DFT results

Compound & Symmetry & Case & Theory & Average volume per atom [A^3/atom] & lab value \\
\hline
LuZnPO & R$\bar{3}$m, #166 & uniaxial [0001] strain of -2.4% & HSE06 & 15.8 & - \\
indium monosulfide (InS) & F$\bar{4}$3m, #216 & under 1.5 GPa & MACE-MPA-0 (machine-learned potential) & 29.4 & InS (Pnnm) at ambient pressure: volume = 23.29 Å³/atom (diffraction) \\